DFT results

| Crystal | Symmetry | System | Theory | Remark | Magnetic moment per atom [μ_B/atom] | measured |
|---|---|---|---|---|---|---|
| cubic PrO2 | - | pressurized to 8 GPa | PBEsol+U | - | 0.33 | - |
| HfZrCrN3 | I4mm | - | HSE06 | - | 0.52 | - |
| Al3FeCo2Ni2 | I4mm | +1.6% uniaxial strain along [100], other dimensions held | PBEsol | - | 0.63 | - |
| orthorhombic BaGd2S4 | Pnma | - | PBE+U | - | 2.00 | - |
| Mn3O4 | I41/amd | -2.25% uniaxial strain along [001] | PBE | not the ground state | 1.85 | unstrained Mn3O4 (body-centred tetragonal, I41/amd): saturation moment per atom = 0.264 μB |
| CaAgCrF6 | P-31c | - | r2SCAN | - | 0.33 | - |
| trigonal TiYO3 | P3m1 | - | LDA | - | 0.14 | TiYO3 (orthorhombic GdFeO3-type perovskite, Pnma): saturation moment per atom = 0.16 μB (single crystal, magnetometry) |
| Ba3Ru2CrO9 | P63/mmc | - | r2SCAN | - | 0.00 | - |
| RbTiSSe | Pmm2 | - | PBEsol | - | 0.25 | - |
| HgMnTe2 | R3m | on the lattice of CdMnTe2 | PBE | doubtful: the smearing may have much effect on the result | 1.25 | - |
| tetragonal Ru2Co3Ni3 | P4mm | - | PBEsol | - | 1.09 | - |
| tetragonal Fe3Co2Ni | P4/mmm | - | PBE | - | 2.10 | - |
| tetragonal ZnV2O4 | I41/amd | +2.4% strain along the [110] axis, no transverse cell relaxation | LDA | - | 0.00 | - |
| orthorhombic BaCo2As4 | Fddd | - | PBE | - | 0.14 | - |
| MnPd2As | Fm-3m | - | PBE+D2 | - | 1.05 | - |
| LaTiAl2O6 | Imm2 | - | PBEsol | - | 0.10 | - |
| monoclinic Fe3NiB4 | Pm | biaxial ε_∥ = +1.6%, (010) plane | PBE | - | 0.34 | - |
| cubic FePd3 | Pm-3m | in the FeNi3 lattice | revPBE | - | 0.98 | unstrained FePd3 (Cu3Au type, Pm-3m): saturation moment per atom = 1.1 μB (polycrystal, atomically ordered, extrapolated to 0 K, magnetisation) |
| Ba2FeVO6 | Pmm2 | -4.5% biaxial strain in the (100) plane, other dimensions held | PBE | - | 0.33 | - |
| tetragonal NaMnP | P4/nmm | - | HSE06 | - | 0.91 | - |
| tetragonal ScCuMn2S4 | P4/mmm | pressurized to 2 GPa | PBE | - | 0.31 | - |
| double perovskite Ba2CoMoO6 | - | - | MS2 | - | 0.30 | - |
| NbFe6Ge6 | P6/mmm | - | LDA (VWN) | - | 0.59 | - |
| cubic Ba2MnSO6 | Fm-3m | - | r2SCAN | - | 0.00 | - |